Computed values

YNi2Si2 (I4/mmm, No. 139) by r2SCAN+rVV10, for the best-conducting or the mean polarisation (remark: above a zero of ε1 at 2.23 eV that is too damped to count) -> energy ħω_pl of the lowest plasma resonance (highest-conductivity or mean polarisation) 16.84 eV
LiZn2GaSe4 (I-42m, No. 121) by r2SCAN -> density 4.74 g/cm3, decomposition energy (negative if stable) 2 meV atom⁻¹, cohesive energy per atom 3.14 eV atom⁻¹
tetragonal barium dioxide (I4/mmm, No. 139) by HSE06 -> calculated lowest direct bandgap 3.82 eV, calculated Eg (with SOC) 3.81 eV
Ti3GaC4 (Pm-3m, No. 221) by PBEsol -> B0 241 GPa
RaTi6O13 (P-1, No. 2) by r2SCANh -> total magnetic moment per atom 0.0 μ_B/atom
R-phase BFO by r2SCAN+U -> B0 112 GPa [expt.: bulk modulus = 100 GPa (powder, synchrotron XRD in a diamond anvil cell at room temperature)]
Ba2PrAlSe5 (Cmc21, No. 36) by r2SCAN+rVV10 -> atomic volume 30 Å³/atom
Sr2Ni (Pnma), wavelength: 633, thickness: 10 by r2SCAN+rVV10, for the best-conducting or the mean polarisation -> energy ħω_pl of the lowest plasma resonance (highest-conductivity or mean polarisation) 5.82 eV
Th2N2Te (I4/mmm, No. 139) by r2SCAN -> principal component of the electric field gradient at the nitrogen nucleus 0.74 10²¹ V/m², N quadrupolar asymmetry parameter ηQ 0.00, ¹⁴N nuclear quadrupole coupling constant 0.367 MHz
CdSiSb2 (I-42d, No. 122) by r2SCAN+rVV10 -> highest principal lattice thermal conductivity (LTC) at room temperature from an r2SCAN phonon BTE calculation 6.05 W/(m·K)
Sc2MgHf (P4/mmm, No. 123) by r2SCAN -> atomic volume 23 Å³/atom
Al2Si2O5(OH)4 (P1, No. 1) by r2SCAN+D4 -> calculated bandgap energy 5.9 eV
tetradymite Bi2Te2S, temperature: 600, bands: hse06, doping: 19 by Boltzmann transport at a constant relaxation time (r2SCAN's bands fitted to HSE06's, with spin-orbit coupling) -> Seebeck coefficient at 600 K and a hole concentration of 10¹⁹ cm⁻³ in the constant relaxation time approximation 275 uV/K, hole conductivity effective mass at 600 K and a carrier concentration of 10¹⁹ cm⁻³ 0.40 m_e, Fermi surface complexity factor at a hole concentration of 10¹⁹ cm⁻³ and 600 K 3.0, (S²σ)_max for hole doping (CRTA, τ = 10 fs, T = 600 K) 28.0 μW/(cm K²), p-type PF_max (best axis, 600 K, τ = 10 fs) 32.3 μW/(cm K²), p-type power factor anisotropy at 600 K (best-axis peak over worst-axis value at the same doping) 1.7
Mn2Fe3 (C2/c, No. 15) by r2SCAN -> largest local moment 3.61 Bohr magnetons, net magnetization 2.78 T, absolute DOS spin polarization at EF 47 %, magnetic energy difference ΔE = E_other − EFM (lowest-energy other order) 44 meV per magnetic atom
Sc10In3Te3 (P-62m, No. 189) by r2SCAN -> total magnetic moment per atom 0.0 μ_B/atom
KTa2Se4 (Pm, No. 6) by PBEsol -> atomic volume 25 Å³/atom
Th2Pd (I4/mcm) by r2SCAN -> phonon-limited resistivity at room temperature along the most conductive direction (r2SCAN) 49.77 uOhm cm
(10-1)-oriented Tl4SiS4 surface (Cc, No. 9) by r2SCAN+rVV10 -> surface energy per unit area 0.2 J m⁻²
La4Mg (I4/m, No. 87) by r2SCAN -> formation energy 0.0 eV atom⁻¹
Ga7Te10 (R32) by HSE06 -> calculated bandgap energy 1.6 eV
BaTi2Nb2O6 (I4/mmm, No. 139), temperature: 300 by r2SCAN (remark: without scattering by electrons; metallic, and in good metals electrons carry most of the heat; the lattice part leaves out scattering by electrons, so may be too high) -> highest principal lattice thermal conductivity (LTC) at room temperature from an r2SCAN phonon BTE calculation 7.83 W/(m·K), mean κ_lat at room temperature with no phonon–isotope scattering (r2SCAN phonon BTE) 6.96 W/(m·K), lattice thermal conductivity along the a axis at room temperature from the Boltzmann transport equation with r2SCAN 7.83 W/(m·K), lattice contribution to the thermal conductivity along b at room temperature (Boltzmann transport, r2SCAN meta-GGA) 7.83 W/(m·K), c-axis lattice thermal conductivity at room temperature from the Boltzmann transport equation with r2SCAN 5.08 W/(m·K)
(010)-oriented Ba3TiNb4O15 surface (Pc, No. 7) by r2SCAN -> surface energy per unit area 1.2 J m⁻²
iron(III) titanate (Cmcm, No. 63) by Boltzmann equation in r2SCAN -> off-diagonal fraction κOD/κL at room temperature (BTE, r2SCAN) 9.62 %, mean fractional phonon linewidth at room temperature from r²SCAN Boltzmann transport calculations 3.72 %
BaSeF (C2/m, No. 12) by r2SCAN -> total magnetic moment per atom 0.0 μ_B/atom